compound & space group & case & method & remark & result & lab value \\
\hline
4H-ZnS & P6_3mc & In at the Zn position (In_Zn) (site 1 of 2), 25% In doping & DFT (r2SCAN) & - & unit-cell parameter a 3.843 Å; c-axis length 13.52 Å; doped-site bond distance d_avg, averaged over the 4 nearest neighbours 2.667 Å; volume change per atom 10.52 % & - \\
Bi3SbTe6 & Pm & sheet, 1 monolayer & HSE06@PBE & - & calculated energy band gap 1.36 eV & - \\
H2NiO2 & P-3m1 & neutral Ni vacancy defect (Vac_Ni), in-plane strain: +0.75% biaxial, plane: (0001), cell size: 45 atoms, μi = μi(pure element) & DFT (PBEsol) & doubtful: it includes the strain energy of another functional's geometry & E_f 0.56 eV & - \\
zinc-blende SiC & - & - & revPBE & - & volume 10.7 Å^3/atom & volume 10.35 Å³/atom (diffraction) \\
SiC7 & P-43m & - & MEAM (force field) & - & ω_max(Γ) of the simulation cell 1151 cm⁻¹; mixing energy relative to Si and C in the Fd-3m structure -4.256 meV atom⁻¹ & - \\
Nb3CN2 & P6322 & - & SCAN & doubtful: it includes the strain energy of another functional's geometry & ΔHf -1.09 eV per atom & - \\
Mg3Cd3Te5Se & Cm & - & PET-OMat-S (machine-learned potential) & - & isotropic aggregate VS 1.682 km s⁻¹; elastic-constant Debye temperature TD 173.2 K & - \\
pyrochlore Zr2La2O7 & - & - & DFT (PBEsol) & doubtful & hole eff. mass (directional harmonic avg.) 0.797 m_0 & - \\
antifluorite Li2O & - & - & DFT (PBEsol) & - & ω_max(Γ) of the simulation cell 728.4 cm⁻¹ & - \\
VTiO3 & R3c & neutral O self-interstitial (O_i), supercell of 40 atoms & DFT (r2SCAN) & not the ground state & largest host-atom relaxation distance 0.881 Å & - \\
ordered In0.5Sc0.5N & Cm & C at the N position (C_N) (site 2 of 6), substituted fraction x = 1/18 & DFT (PBEsol) & - & energy of substitution 3.64 eV & - \\
Ga2La & Imma & - & DFT (r2SCAN) & - & ΔHf -0.71 eV per atom & Ga2La (P6/mmm): formation enthalpy -207 kJ/mol (298.15 K, liquid gallium solution calorimetry) \\
AlSc2N3 & Cmcm & (001) facet, 6.5 Å slab & DFT-LDA & - & electron affinity χ 3.25 eV & - \\
GaLiSSe & P3m1 & neutral S vacancy defect (Vac_S), supercell of 36 atoms & DFT (PBE) & - & average outward relaxation of the first-neighbor shell around the defect 0.326 Å; largest host-atom relaxation distance 0.370 Å & - \\
SnSb2Te4 & R-3m & sheet, 1 monolayer & vdW-DF2 & - & calculated lowest direct bandgap 0.856 eV & - \\
HfTi2CN2 & P-3m1 & (10-10) facet, 5.4 Å slab & optB88-vdW & doubtful: it includes the strain energy of another functional's geometry & surface energy σ 3.31 J m⁻² & - \\